Mn2SnNi9 in #164; r2SCAN meta-GGA (remark: without LO-TO splitting); maximum zone-center phonon frequency (no LO-TO splitting) 300 1/cm
Co6ZnGaSn4 in #191; DFT (PBEsol) (remark: without LO-TO splitting); maximum zone-center phonon frequency (no LO-TO splitting) 305 1/cm
Li8SF6 in #148; HSE06 hybrid DFT (remark: without LO-TO splitting); maximum zone-center phonon frequency (no LO-TO splitting) 586 1/cm
In2GaAlSb4 in #82; r2SCAN meta-GGA (remark: without LO-TO splitting); maximum zone-center phonon frequency (no LO-TO splitting) 308 1/cm
ZnBiAsSe in #160, lattice fixed to that of ZnInAsSe; DFT (PBEsol) (remark: without LO-TO splitting); maximum zone-center phonon frequency (no LO-TO splitting) 235 1/cm
VRu2Zn in #123; DFT (PBEsol) (remark: without LO-TO splitting); maximum zone-center phonon frequency (no LO-TO splitting) 256 1/cm
Ti4PdAu in Cmmm; HSE06 hybrid DFT (remark: without LO-TO splitting); maximum zone-center phonon frequency (no LO-TO splitting) 327 1/cm
Ca2Pt3Zn in #166; DFT (PBEsol) (remark: without LO-TO splitting); maximum zone-center phonon frequency (no LO-TO splitting) 250 1/cm
BaCuSn in #129; HSE06 hybrid DFT (remark: without LO-TO splitting); maximum zone-center phonon frequency (no LO-TO splitting) 153 1/cm
MgZr2Rh in #99, 4.5 GPa; MACE-MPA-0 (machine-learned potential) (remark: without LO-TO splitting); maximum zone-center phonon frequency (no LO-TO splitting) 259 1/cm
Sc4HfTiIr6 in C2/m, -0.5% biaxial strain in the (100) plane; PET-OMat-S (machine-learned potential) (remark: without LO-TO splitting); maximum zone-center phonon frequency (no LO-TO splitting) 283 1/cm
Ti2Pt2NiCuZn2 in #115; DFT (PBEsol) (remark: without LO-TO splitting); maximum zone-center phonon frequency (no LO-TO splitting) 261 1/cm
Cu3Au-type Pt3Cd, ε_biax = -1.6% in the (001) plane; DFT (PBEsol) (remark: without LO-TO splitting); maximum zone-center phonon frequency (no LO-TO splitting) 201 1/cm
Rb2LiScF6 in #225, lattice fixed to that of Rb2LiGaF6; DFT (PBEsol) (remark: without LO-TO splitting); maximum zone-center phonon frequency (no LO-TO splitting) 511 1/cm
AuZrAsO5 in C2/c; SevenNet-0 (machine-learned potential) (remark: without LO-TO splitting); maximum zone-center phonon frequency (no LO-TO splitting) 836 1/cm
InGa2AlSb4 in #82; r2SCAN meta-GGA (remark: without LO-TO splitting); maximum zone-center phonon frequency (no LO-TO splitting) 301 1/cm
IrPt in Pm-3m; DFT-LDA (remark: without LO-TO splitting); maximum zone-center phonon frequency (no LO-TO splitting) 142 1/cm
CaAuZn2Si in #107, under uniaxial strain of -2.4% in the [100] direction; DFT (PBEsol) (remark: without LO-TO splitting); maximum zone-center phonon frequency (no LO-TO splitting) 342 1/cm
Y2Pt2In in #71; r2SCAN meta-GGA (remark: without LO-TO splitting); maximum zone-center phonon frequency (no LO-TO splitting) 180 1/cm
NiSi2 in Fm-3m, +4.5% shear strain between [110] and [001]; DFT-LDA (remark: without LO-TO splitting); maximum zone-center phonon frequency (no LO-TO splitting) 352 1/cm
Na3PO4 in #121; DFT (PBEsol) (remark: without LO-TO splitting); maximum zone-center phonon frequency (no LO-TO splitting) 979 1/cm
Ga4PAs3 in #115; r2SCAN meta-GGA (remark: without LO-TO splitting); maximum zone-center phonon frequency (no LO-TO splitting) 358 1/cm
W3Nb in Pmm2; SevenNet-0 (machine-learned potential) (remark: without LO-TO splitting); maximum zone-center phonon frequency (no LO-TO splitting) 265 1/cm
Sr4SSe3 in Cmmm; PET-OMat-S (machine-learned potential) (remark: without LO-TO splitting); maximum zone-center phonon frequency (no LO-TO splitting) 187 1/cm
Co3ZnAl2 in P4/mmm; PET-OMat-S (machine-learned potential) (remark: without LO-TO splitting); maximum zone-center phonon frequency (no LO-TO splitting) 385 1/cm
Mo6GaSi in Pm-3; DFT (PBEsol) (remark: without LO-TO splitting); maximum zone-center phonon frequency (no LO-TO splitting) 322 1/cm
Ba3Sc2Cu2O5S2 in I4/mmm; HSE06 hybrid DFT (remark: without LO-TO splitting); maximum zone-center phonon frequency (no LO-TO splitting) 719 1/cm
Fe2BiNbO6 in R3; r2SCAN+rVV10 (remark: without LO-TO splitting); maximum zone-center phonon frequency (no LO-TO splitting) 670 1/cm
BiSeBr in P63mc, +0.75% biaxial strain in the (0001) plane; r2SCAN+D3(BJ) (remark: without LO-TO splitting); maximum zone-center phonon frequency (no LO-TO splitting) 188 1/cm; vs expt.: BiSeBr (Pnma): highest zone-centre phonon 180 cm⁻¹ (film, Raman)
CdSiN2 in I-42d; r2SCAN meta-GGA (remark: without LO-TO splitting); maximum zone-center phonon frequency (no LO-TO splitting) 923 1/cm
Tl2LiAgThO4 in #8; HSE06 hybrid DFT (remark: without LO-TO splitting); maximum zone-center phonon frequency (no LO-TO splitting) 682 1/cm
black phosphorus (P); rVV10 (remark: without LO-TO splitting); maximum zone-center phonon frequency (no LO-TO splitting) 452 1/cm; vs expt.: highest zone-centre phonon 467 cm⁻¹ (orthorhombic A17 black phosphorus, Raman)